La5GaSe4 (100) surface in I4/m, no. 87, 9.6 Å thick film | HSE06 | work function 2.51 eV
SrAgCu in I-4m2, no. 119 | r²SCAN | formation energy -0.14 eV per atom
CdS (11-20) surface in R3m, no. 160, 4.1 Å thick film | HSE06 | ionization potential 6.72 eV [experiment: CdS (P63mc): ionisation energy 7.26 eV (photoemission)]
HfTa2NbC4 in Pmm2, no. 25, neutral Ta monovacancy (site 1 of 2), 32 atoms/cell | r²SCAN (remark: doubtful) | density of states within about 0.4 eV of the Fermi level 0.243 states/eV per atom
Mg4Bi3 in I-43d, no. 220, neutral native Bi interstitial, 28-site supercell, μ_Bi at the Bi-rich limit | PBEsol | formation energy 1.02 eV
Ca4BiTe2Br in I4/mmm | r²SCAN | formation energy -1.75 eV per atom
LaCrP2O8 in P-3, Ge substituting for P, 1 in 6 | r²SCAN | net spin moment of the cell 8 μB | largest spin moment on one atom 2.370 μB
CuS in F-43m, no. 216 | r²SCAN | density of states within about 0.4 eV of the Fermi level 0.753 states/eV per atom